DFT results

PtRhCo$_2$ (P2/m, No. 10)
functional: PBEsol
volume: 13.0 Å³ per atom

Ni$_2$TeO$_6$ (P4$_2$/mnm, No. 136)
functional: MACE-MPA-0 (machine-learned potential)
lowest optical phonon at the zone centre (negative if imaginary): 106.5 cm⁻¹

Co$_2$PdNi$_2$ (R$\bar{3}$m, No. 166), biaxially strained by +1% in the (0001) plane
functional: PBEsol
strain normal to the (0001) plane: -0.640 %

1T-SnSSe
functional: HSE06
calculated band gap: 1.47 eV
experiment: SnSSe (alloy, P-3m1): band gap = 1.59 eV (nanostructure, diffuse reflectance)

Pb$_2$ZrTiO$_6$ (PZT 50/50) (P4mm, No. 99)
functional: PBE
volume: 14.3 Å³ per atom

Ni$_2$CuSn (F$\bar{4}$3m, No. 216)
functional: SCAN
volume: 12.9 Å³ per atom
experiment: Ni2CuSn (Fm-3m): volume = 13.05 Å³/atom (diffraction)

BaSrZr2O6 (Pmm2), +1.5% biaxial strain in the (001) plane, other dimensions held
functional: r²SCAN
calculated smallest direct gap: 3.986 eV

SnGeSi$_6$ (Pm, No. 6)
functional: PBE
remark: doubtful: it includes the strain energy of another functional's geometry
formation energy: 0.09 eV per atom